| Crystal | Space group | Case | Theory | Remark | Result | experiment |
|---|---|---|---|---|---|---|
| cubic intermetallic MnRuNiAl | F-43m | ε_[001] = +1.5%, uniaxial | r²SCAN | - | total magnetic moment per atom 1.02 μ_B/atom | - |
| tetragonal intermetallic MoPtAl₂ | P4/mmm | lattice parameters set to MoCuAl₂ values | HISS | - | theoretical energy gap 0.00 eV | - |
| chalcopyrite AgGaTe₂ | - | - | r2SCAN+D3(BJ) | - | average electron effective mass 0.08 m0 | - |
| rhombohedral Al₈PAs₃Sb₄ | R3m | - | r²SCAN | - | cell length a 4.173 Å; cell parameter along the c axis 81.98 Å; crystallographic density Dx 3.863 g/cm^3; mean nearest-neighbour distance 2.519 Å | - |
| monoclinic MgHfSiO₅ | Cc | - | r²SCAN | without LO-TO splitting | highest-frequency Γ mode without LO–TO splitting 997 cm⁻¹ | - |
| tetragonal ZrAl₂Ge (zirconium aluminum germanide) | I4/mmm | - | PBEsol | - | K0 113 GPa | - |
| tetragonal BaMg₄Ga₂Si (barium magnesium gallium silicide) | P4/mmm | - | PET-MAD-S 1.6 (machine-learned potential) | - | K0 46 GPa | - |
| rhombohedral intermetallic MgRh₅ | R32 | under 3 GPa pressure | r²SCAN | - | D(E) averaged from about 0.2 eV below to about 0.2 eV above EF 1.352 states/eV per atom | - |
| C54-TiSi₂ | - | -3.6% (001) biaxial strain | MS-PBEl | - | D(E) averaged from about 0.2 eV below to about 0.2 eV above EF 0.348 states/eV per atom; E(ε) − E(0) 42.64 meV per atom; average in-plane stress (tensile positive) -14.77 GPa | - |
| trigonal CaMn₂P₂ (calcium manganese phosphide) | P-3m1 | ε_[0001] = -0.75%, uniaxial | r²SCAN | - | cell length a 3.890 Å; cell parameter along the c axis 6.757 Å; crystallographic density Dx 3.974 g/cm^3; mean nearest-neighbour distance 2.445 Å; min. Mn–1NN distance 2.328 Å; longest Mn bond length in the first coordination shell 2.356 Å | unstrained CaMn2P2 (trigonal CaAl2Si2-type, P-3m1): a = 4.097, c = 6.847 Å (293 K, single crystal XRD) |
| HfAuIn | F-43m | - | GW (G0W0@r2SCAN) | - | theoretical energy gap 0.61 eV | - |
| hexagonal ZrO | - | ε_[1-100] = -0.8%, uniaxial | PBEsol | without LO-TO splitting | highest-frequency Γ mode without LO–TO splitting 540 cm⁻¹ | - |